DFT results

GeAs [R3m]
functional: HSE06 hybrid DFT
theoretical least direct gap: 1.16 eV
lab value: GeAs (monoclinic layered, C2/m): band gap = 0.8 eV (single crystal, 77 K, scanning tunnelling spectroscopy)

Rb<sub>2</sub>BaPb<sub>2</sub>UO<sub>9</sub> [P-3m1]
functional: HSE06 hybrid DFT
theoretical least direct gap: 2.11 eV
density: 7.88 g/cm³
energy above competing phases: 49 meV/atom

Ga6W11Te5Se6S17 [P3]
functional: HSE06 hybrid DFT
theoretical least direct gap: 1.01 eV

BaCaLa<sub>2</sub>O<sub>2</sub>F<sub>6</sub> [P4mm]
functional: HSE06 hybrid DFT
theoretical least direct gap: 5.93 eV

SrBi<sub>2</sub>Se<sub>4</sub> [R-3m]
functional: HSE06 hybrid DFT
theoretical least direct gap: 1.21 eV

CuCdMnPtO<sub>6</sub> [Pmmm]
functional: HSE06 hybrid DFT
theoretical least direct gap: 1.37 eV

Rb2PdGe2S6 [Immm]
functional: HSE06 hybrid DFT
theoretical least direct gap: 2.64 eV
theoretical band gap with spin-orbit coupling: 2.54 eV

ZrBeP<sub>2</sub> [I-42d]
functional: HSE06 hybrid DFT
theoretical least direct gap: 1.54 eV